| Compound | Space group | System | observed | Method | Volume [Å3/atom] |
|---|---|---|---|---|---|
| hcp ruthenium | - | - | volume = 13.57 Å³/atom (diffraction) | N12 | 13.4 |
| Ga5P3Sb2 | R3m, no. 160 | - | - | GGA-PBEsol | 23.3 |
| ZnCaP | C2/m, no. 12 | - | - | HSE12s | 21.5 |
| K2Rb3CsAs2 | P3m1, no. 156 | at p = 3 GPa | - | r²SCAN | 35.5 |
| NiGa2S4 | C2/m | -1.5% uniaxial strain along [010] | - | r²SCAN+rVV10 | 19.3 |
| CuIrCa2C | P4/mmm, no. 123 | - | - | HSE | 19.9 |
| MoCaN2 | P6_3/mmc, no. 194 | - | - | PET-MAD-S 1.6+D3(BJ) (machine-learned potential) | 11.1 |
| AgKPCl6 | C2, no. 5 | - | - | r²SCAN | 27.6 |
| ZrYTe | P4/nmm, no. 129 | - | - | MACE-MPA-0 (machine-learned potential) | 25.2 |
| RhPt2Mo4Nb | P-4m2, no. 115 | - | - | HISS | 15.4 |
| Ga3InN4 | Pmm2, no. 25 | - | - | GGA-PBEsol | 12.3 |
| SnRaLi2Se4 | I-42m, no. 121 | - | - | r²SCAN+D3(BJ) | 27.7 |
| Nb2TaC2 | Immm, no. 71 | - | - | PET-MAD-S 1.6 (machine-learned potential) | 13.1 |
| ZrHgCu2Se2Te2 | Fmm2, no. 42 | under biaxial strain of -1% in the (100) plane | - | DFT-LDA | 25.5 |
| Ir2RhCu | Pmm2 | - | - | PET-OMat-S (machine-learned potential) | 13.8 |
| Ga2In2Y | I4/mmm, no. 139 | - | - | r²SCAN | 23.8 |